First-principles data

- Zr2AlTlO6 (Amm2, no. 38): PBEsol energy of formation -2.68 eV per atom
- PbSiGe2 (P-4m2, no. 115): revPBE density of states within about 0.4 eV of the Fermi level 0.112 states/eV per atom
- ordered W0.5Mo0.5N (P3m1, no. 156): LDA (remark: doubtful: the average over energy may be far from the value at the Fermi level itself, and can even change the other way) density of states within about 0.2 eV of the Fermi level 0.624 states/eV per atom
- half-Heusler TiPtGe (F-43m), -0.8% biaxial strain in the (001) plane: HSE06 theoretical band gap 1.64 eV
- FeCrSi2 (P21): PBEsol volume 11.2 Å³ per atom
- ordered Ta2.5Nb0.5Sb (P-4m2, no. 115): r2SCAN volume 18.4 Å³ per atom
- AuIn3P4 (Pmmm, no. 47): PET-MAD-S 1.6 (machine-learned potential) (remark: without LO-TO splitting) top optical phonon 208 cm⁻¹
- TaLaCa2O6 (Pmm2, no. 25), on the lattice of Pb2LaTaO6: HSE06 theoretical smallest direct gap 3.887 eV
- 6H-SiC, started as P63mc: PBEsol volume 10.5 Å³ per atom [measured: volume = 10.36 Å³/atom (6-layer polytype, diffraction)]
- VTiO4 (Cmmm, no. 65), -0.5% uniaxial strain along [001]: PBE density of states within about 0.2 eV of the Fermi level 0.449 states/eV per atom, spin polarisation near the Fermi level 99.77 %, largest spin moment on one atom 1.084 μB
- MoWSeS2Te, atomically thin sheet, +1.6% uniaxial strain along a shortest lattice vector, other dimensions held: PBE (remark: doubtful) ionization potential 5.72 eV
- ferroelectric TaLiO3 (R3c, no. 161): PET-OMat-S (machine-learned potential) volume 10.8 Å³ per atom [measured: volume = 10.56 Å³/atom (diffraction)]
- cubic TiBaO3 (Pm-3m, no. 221), started as Pmmm: rigid-ion Morse (force field) volume 12.8 Å³ per atom [measured: volume = 13.61 Å³/atom (diffraction)]
- fluorite-type LuH2: LDA bulk modulus 105 GPa
- CuBiO2 (R-3m): LDA energy of formation -0.78 eV per atom
- Hf3MoTi2N6 (C2/m): r2SCAN density 10.50 g/cm³, mean distance to the nearest neighbour 2.161 Å, lattice constant a 9.854 Å, lattice constant b 4.407 Å, lattice constant c 6.228 Å, β of the conventional cell 108.4 °
- ordered Mg0.5Zn0.5O (R3m, no. 160), +1.2% uniaxial strain along [11-20]: LDA volume 11.7 Å³ per atom
- ordered PbSe0.5Te0.5 (R-3m, no. 166), -1% biaxial strain in the (0001) plane: PBEsol lattice constant a 4.391 Å, lattice constant c 21.95 Å, density 8.440 g/cm³, mean distance to the nearest neighbour 3.093 Å, shortest distance from Pb to its first shell of neighbours 3.058 Å, longest distance from Pb to its first shell of neighbours 3.198 Å
- InGaPAs (Cm), -1.5% biaxial strain in the (001) plane: PBE energy relative to the unstrained cell 4.094 meV/atom, mean in-plane stress, positive in tension -1.719 GPa
- chalcopyrite MgSiN2: PBE (remark: doubtful: it includes the strain energy of another functional's geometry) energy relative to the Pna21 structure 28.98 meV/atom
- ZrCaO3 (P3m1, no. 156), +2% biaxial strain in the (0001) plane, other dimensions held: rigid-ion Morse (force field) energy relative to the unstrained cell 14.78 meV/atom, mean in-plane stress, positive in tension 8.685 GPa
- AlScYN3 (P3m1, no. 156): PET-MAD-S 1.6 (machine-learned potential) bulk modulus 189 GPa
- Cr5P4I4 (P3m1, no. 156): HSE06 largest spin moment on one atom 2.971 μB
- CuPt2Co5 (P3m1, no. 156), +1.5% biaxial strain in the (0001) plane: LDA density of states within about 0.2 eV of the Fermi level 0.939 states/eV per atom, spin polarisation near the Fermi level -59.30 %, largest spin moment on one atom 1.831 μB
- ZnPbI4 (P3m1, no. 156): GLLB-SC mean electron mass 0.49 electron masses
- Al2GaScN4 (P-42m, no. 111): SevenNet-0+D3(BJ) (machine-learned potential) elastic constant C44 104.7 GPa
- Ti2SrBaO6 (Cm, no. 8), +1.8% shear strain between [100] and [010]: MACE-MPA-0 (machine-learned potential) energy relative to the unstrained cell 0.282 meV/atom, shear stress 0.366 GPa
- Zn4CI4 (I4/mmm, no. 139): PBEsol density of states within about 0.2 eV of the Fermi level 0.300 states/eV per atom
- KAlMo2O8 (P-3m1), at 3 GPa: HSE06@PBE theoretical band gap 5.75 eV
- rock-salt SnTe (Fm-3m), +1.5% biaxial strain in the (001) plane: PBEsol density 6.394 g/cm³, mean distance to the nearest neighbour 3.143 Å, shortest distance from Te to its first shell of neighbours 3.143 Å, longest distance from Te to its first shell of neighbours 3.190 Å, strain normal to the (001) plane -0.019 % [measured: unstrained SnTe (cubic, Fm-3m): density = 6.472 g/cm³ (single crystal, 80 K)]
- ZrHf2Nb2N5 (R3m), on the lattice of ZrTi2Nb2N5: LDA (remark: doubtful) density of states within about 0.2 eV of the Fermi level 0.323 states/eV per atom
- NaHF2 (R-3m, no. 166), -3.6% uniaxial strain along [0001], other dimensions held: PBE+D3(BJ) theoretical smallest direct gap 7.052 eV